Calculated properties

Calculations on ordered In0.25Al0.75Sb in Amm2, orthorhombic (-1% uniaxial strain parallel to [001]) with HSE06@PBE yield a calculated minimum direct band gap of 1.391 eV.
With HSE06, we obtain for ZrPCl in P3m1, trigonal (+1.2% isotropic strain within the (0001) plane) a calculated minimum direct band gap of 2.670 eV.
With r2SCAN, we obtain for K2S2O4ClF in Pm, monoclinic (-2% uniaxial strain parallel to [100]) a calculated minimum direct band gap of 1.986 eV.
Calculations on InCu7O4 in C2/m, monoclinic with PBE yield a calculated minimum direct band gap of 0.459 eV.
Calculations on MgH4ZnO4 in P2/m (+2.4% biaxial strain in the (100) plane) with r2SCAN+D3(BJ) yield a calculated minimum direct band gap of 3.673 eV.
Calculations on ordered Ga0.625Al0.375N in P3m1, trigonal with HSE06@PBE yield a calculated minimum direct band gap of 3.782 eV.
With HSE06@PBE, we obtain for ordered In0.5Ga0.5N in P-4m2, tetragonal a calculated minimum direct band gap of 1.462 eV. In experiments on In0.5Ga0.5N (alloy, wurtzite, P63mc), the band gap is 1.75 eV (film, 295 K, optical absorption).
Calculations on AgCuGa2Se4 in I-4, tetragonal (-1% isotropic strain within the (001) plane) with PBE (remark: doubtful: the gap is so narrow that the bands may be crossed or inverted) yield a calculated minimum direct band gap of 0.049 eV.